Simulation summary

| Formula | Space group | System | expt. | Theory | Remark | Result |
|---|---|---|---|---|---|---|
| Al5P4Sb | #160 | As dopant on a P site (site 1 of 4), substitution level 1/12 | - | r2SCANh | - | calculated widest gap in the density of states around E_F 0.727 eV; calculated ε(lowest unoccupied) − ε(highest occupied) 0.727 eV |
| Hg3Zn2Se5 | Cm | Li substituting for Hg (site 2 of 3), 1 in 9 | - | HSE | - | calculated widest gap in the density of states around E_F 0.927 eV; calculated ε(lowest unoccupied) − ε(highest occupied) 0.000 eV |
| GdVO4 | I41/amd | Ti substituting for Gd, 1 in 6 | - | GGA-PBEsol | - | calculated widest gap in the density of states around E_F 2.381 eV; calculated ε(lowest unoccupied) − ε(highest occupied) 0.248 eV |
| CaLu2O4 | #227 | neutral O monovacancy, calculated in a cell of 28 atoms | - | r2SCAN+rVV10 | - | calculated widest gap in the density of states around E_F 2.450 eV; calculated ε(lowest unoccupied) − ε(highest occupied) 1.642 eV |
| BeCu2GeTe4 | I-4 | neutral Ge interstitial, 40-atom cell | - | AM05 | - | calculated widest gap in the density of states around E_F 0.367 eV; calculated ε(lowest unoccupied) − ε(highest occupied) 0.000 eV |
| GeSiO4 | Pmmm | S substituting for O (next to 3 Ge), 1 in 32 | - | HSE | - | calculated widest gap in the density of states around E_F 4.123 eV; calculated ε(lowest unoccupied) − ε(highest occupied) 4.123 eV |
| Sr2SnO4 | #138 | Ga dopant on a Sn site, substitution level 1/4 | undoped Sr2SnO4 (Cmce): optical gap 4.6 eV (roughly, at an unstated temperature, by optical absorption) | r²SCAN | - | calculated widest gap in the density of states around E_F 3.603 eV; calculated ε(lowest unoccupied) − ε(highest occupied) 0.000 eV |
| NiB2O4 | #15 | Br dopant on an O site (site 1 of 2), with 6.25% bromine | - | r²SCAN | not the ground state | calculated widest gap in the density of states around E_F 1.577 eV; calculated ε(lowest unoccupied) − ε(highest occupied) 1.577 eV |
| Pb3SnSSe3 | Pmm2 | neutral S interstitial, 32-atom cell | - | r2SCAN0 | - | calculated widest gap in the density of states around E_F 1.475 eV; calculated ε(lowest unoccupied) − ε(highest occupied) 1.475 eV |
| Ga3Al4N7 | #160 | P dopant on a N site (site 7 of 7), with 3.57% phosphorus | - | HSE | - | calculated widest gap in the density of states around E_F 2.330 eV; calculated ε(lowest unoccupied) − ε(highest occupied) 2.330 eV |
| K3NbSe2Te2 | #42 | - | - | r2SCAN+D3(BJ) | - | calculated widest gap in the density of states around E_F 1.504 eV; calculated ε(lowest unoccupied) − ε(highest occupied) 1.504 eV |
| Na2TiGeO5 | P4/nmm | neutral Ti vacancy, 36-atom cell | - | HSE | - | calculated widest gap in the density of states around E_F 3.224 eV; calculated ε(lowest unoccupied) − ε(highest occupied) 0.391 eV; total magnetic moment per cell 4 μ_B; maximum site-projected spin moment 1.669 μ_B |
| GaAlPAs | #25 | Hg dopant on an Al site, substitution level 1/8 | - | HSE | - | calculated widest gap in the density of states around E_F 1.644 eV; calculated ε(lowest unoccupied) − ε(highest occupied) 0.000 eV |
| LiNbO2 | P63/mmc | Sb substituting for Nb, 1 in 8 | - | HSE | - | calculated widest gap in the density of states around E_F 1.184 eV; calculated ε(lowest unoccupied) − ε(highest occupied) 0.531 eV |
| Ag2SiS3 | #14 | - | - | DD-PBE0 | - | calculated widest gap in the density of states around E_F 2.715 eV; calculated ε(lowest unoccupied) − ε(highest occupied) 2.715 eV |
| SnGeSe2 | P21/c | neutral Ge-on-Se antisite (next to 2 Ge and 1 Sn), 32-atom cell | - | BEEF-vdW | - | calculated widest gap in the density of states around E_F 0.375 eV; calculated ε(lowest unoccupied) − ε(highest occupied) 0.078 eV |
| kyanite (Al2SiO5) | #2 | Sb dopant on an Al site (site 4 of 4), substitution level 1/8 | undoped Al2SiO5 (kyanite, P-1): band gap 9.4 eV (300 K, normal-incidence specular reflectance) | HSE | - | calculated widest gap in the density of states around E_F 4.332 eV; calculated ε(lowest unoccupied) − ε(highest occupied) 4.332 eV |
| TiS3 | P21/m | Ir substituting for S (site 2 of 3), 1 in 24 | undoped TiS3 (P21/m): band gap 1.0 eV | HSE06+D3(BJ) | doubtful | calculated widest gap in the density of states around E_F 0.901 eV |
| RbKAgP | #11 | neutral K on the Rb site, calculated in a cell of 32 atoms | - | HSE | - | calculated widest gap in the density of states around E_F 1.805 eV; calculated ε(lowest unoccupied) − ε(highest occupied) 1.805 eV |
| TiGeSe6 | #2 | Zr dopant on a Ti site, substitution level 1/4 | - | M05-2X | - | calculated widest gap in the density of states around E_F 2.874 eV; calculated ε(lowest unoccupied) − ε(highest occupied) 2.874 eV |
| Cd8SSe2Te5 | #25 | - | - | LDA | - | calculated widest gap in the density of states around E_F 0.361 eV; calculated ε(lowest unoccupied) − ε(highest occupied) 0.361 eV |
| BaTiO3 | Amm2 | Zr substituting for Ti, 25% Zr | undoped BaTiO3 (tetragonal perovskite): band gap 3.2 eV (approximate value) | LC-ωPBE | doubtful: the cells may differ in a second way, such as a distortion that only some of them made, so their differences needn't come from the stated change | calculated widest gap in the density of states around E_F 9.692 eV; calculated ε(lowest unoccupied) − ε(highest occupied) 9.692 eV |
| FrPbF3 | R3c | - | - | HSE | - | calculated widest gap in the density of states around E_F 4.358 eV; calculated ε(lowest unoccupied) − ε(highest occupied) 4.358 eV |
| alpha-UO3 | #164 | Cl dopant on an O site (2-fold site), substitution level 1/27 | UO3 (P-3m1): band gap 2.26 eV (film, UV-vis spectroscopy) | LDA+U | doubtful: the cells may differ in a second way, such as a distortion that only some of them made, so their differences needn't come from the stated change | calculated widest gap in the density of states around E_F 1.333 eV; calculated ε(lowest unoccupied) − ε(highest occupied) 1.333 eV |